According to DFT-r2SCAN, a sulfur dopant on an iodine site in H6AlO4I in C2/c, No. 15 (1 out of 4) has a total spin moment ms of the cell of 1 μB and a maximum spin magnetic moment on a single atom of 0.587 μB.
At the DFT-r2SCAN level, the (101) surface of lanthanum tungsten nitride La3W2N6 in I4/mmm, No. 139 (t_film = 11.7 Å) shows a density of electronic states g(E) within roughly 0.2 eV on either side of the Fermi level of 0.242 states/eV per atom.
At the DFT-PBEsol level, the calcium scandium selenide CaScSe2 in P4/mmm, No. 123 shows a C13 of 17.68 GPa, a C33 of 168.6 GPa, a C44 of 32.24 GPa, a VRH Poisson's ratio of 0.235, a longitudinal sound speed in the polycrystalline material of 5.279 km/s and a S-wave velocity of the polycrystalline material of 3.106 km/s.
According to SCAN+rVV10, Cl substituting for N in rock-salt GaN in Fm-3m (1 in 27) (remark: doubtful: it includes the strain energy of another functional's geometry) has a ΔE_sub of 3.38 eV.
At the OFR2 level, a neutral vacancy on the scandium sublattice in Sc-Ni-Zn compound ScNi2Zn in P4/mmm, No. 123 (calculated in a cell of 32 atoms) shows a density of electronic states g(E) within roughly 0.4 eV on either side of the Fermi level of 0.482 states/eV per atom.
According to DFT-r2SCAN, an arsenic dopant on a bismuth site in sodium indium bismuth iodide Na2InBiI6 in R3, No. 146 (1 out of 4) has a calculated maximum gap around the Fermi energy of 1.421 eV and a calculated energy separation between the highest filled and lowest empty states of 1.421 eV.
According to vdW-DF-cx, a neutral vacancy on the hafnium sublattice (site 2 of 3) in Hf3ZrSe7Te in P3m1, No. 156 (36-atom host supercell, chemical potentials taken from the elemental phases) (remark: doubtful: it includes the strain energy of another functional's geometry) has a ΔEf of 7.19 eV.
According to DFT-r2SCAN, the Sc-Ru-Co compound Sc2RuCo in Fm-3m, No. 225 has a density of electronic states g(E) within roughly 0.2 eV on either side of the Fermi level of 0.514 states/eV per atom and an average band velocity magnitude at EF of 6.222 10⁵ m/s.
According to DFT-PBEsol, the (110) surface of V-Ag-Al compound VAgAl2 in P4/mmm, No. 123 (t_film = 3.9 Å) has a surface energy σ of 1.56 J m-2.
At the DFT-r2SCAN level, the (110) surface of Ta-Cu-Zn compound TaCuZn2 in P4mm, No. 99 (t_film = 5.9 Å) shows a nearest-neighbor distance averaged over all atoms of 2.566 angstrom, a separation of the film's two opposite outermost atomic planes of 4.274 angstrom and a shortest interatomic contact of 2.481 angstrom.
According to DFT-r2SCAN, the scandium bismuth selenide Sc4BiSe3 in Pmmm, No. 47 has a cell length a of 3.946 angstrom, a unit cell dimension b of 5.636 angstrom and a c lattice constant of 7.951 angstrom.
According to DFT-r2SCAN, the (110) surface of Nb-W-Mn compound Nb5WMn4 in P4/mmm, No. 123 (t_film = 8.7 Å) has a nearest-neighbor distance averaged over all atoms of 2.645 angstrom, a separation of the film's two opposite outermost atomic planes of 6.949 angstrom and a shortest interatomic contact of 2.596 angstrom.
At the DFT-PBEsol level, the (010) surface of Co-Pt-Ni compound CoPt6Ni5 in Cmmm, No. 65 (t_film = 5.7 Å) shows a nearest-neighbor distance averaged over all atoms of 2.560 angstrom, a separation of the film's two opposite outermost atomic planes of 3.717 angstrom and a shortest interatomic contact of 2.537 angstrom.
At the r2SCAN+SOC level, a neutral As-on-Si antisite in Nb5SiAs2 in C2/c (32-atom cell) shows a density of electronic states g(E) within roughly 0.4 eV on either side of the Fermi level of 0.521 states/eV per atom.
At the HSEsol level, the (100) surface of barium silver gallium germanide BaAg2GaGe in P4/nmm, No. 129 (t_film = 6.8 Å) shows a WF of 3.33 eV.
At the DFT-PBEsol level, a neutral Cl vacancy (site 1 of 2) in KCaCl3 in Cmcm (30-atom cell) shows a calculated maximum gap around the Fermi energy of 4.035 eV and a calculated energy separation between the highest filled and lowest empty states of 0.609 eV.
According to DFT-r2SCAN, the Ti-Ta-Rh compound Ti2TaRh3 in P4/mmm, No. 123 has a volume per atom of 15.0 Å³/atom.
According to DD-RSH-CAM, ordered Zr0.5Ti0.5O2 in Pmn21, No. 31 has a calculated bandgap energy of 5.49 eV. In the lab, Zr0.5Ti0.5O2 (alloy, Pbcn) shows a band gap of 3.65 eV (diffuse reflectance at room temperature).
According to MACE-MPA-0 (machine-learned potential), the Sr-Ag-Pd-Ni compound Sr2AgPdNi8 in P-6m2, No. 187 has a volume per atom of 15.9 Å³/atom.
According to vdW-DF3-opt1, an arsenic dopant on a silicon site in SrRhGeSi2 in I4mm, No. 107 (1 out of 10) has a density of electronic states g(E) within roughly 0.4 eV on either side of the Fermi level of 0.355 states/eV per atom.
According to rSCAN, the (010) surface of beryllium zinc telluride BeZnTe2 in Pna21, No. 33 (t_film = 16.5 Å) (remark: doubtful: it includes the strain energy of another functional's geometry) has a surface energy σ of 0.32 J m-2.
At the r2SCAN+D3(BJ) level, a phosphorus dopant on a sulfur site (next to 3 Sn) in Sn2Mo2S5Se3 in Cm, No. 8 (1 out of 15) shows a cell length a of 12.91 angstrom, a unit cell dimension b of 3.445 angstrom, a c lattice constant of 12.32 angstrom, a ⟨d⟩ from the doped site to its 3 NNs of 2.548 angstrom and a per-atom volume change ΔV/V0 of -0.053 %.
At the DFT-HSE06 level, a calcium dopant on a lanthanum site in pyrochlore La2Sn2O7 (1 out of 8) shows a calculated maximum gap around the Fermi energy of 4.200 eV, a calculated energy separation between the highest filled and lowest empty states of 0.000 eV and a maximum spin magnetic moment on a single atom of 0.116 μB. In experiments on undoped La2Sn2O7 (pyrochlore, Fd-3m), the band gap is 4.3 eV.
At the r2SCAN+rVV10+SOC level, the Ti-Nb-Al compound Ti2NbAl5 in I4/mmm, No. 139 shows a density of electronic states g(E) within roughly 0.4 eV on either side of the Fermi level of 0.546 states/eV per atom.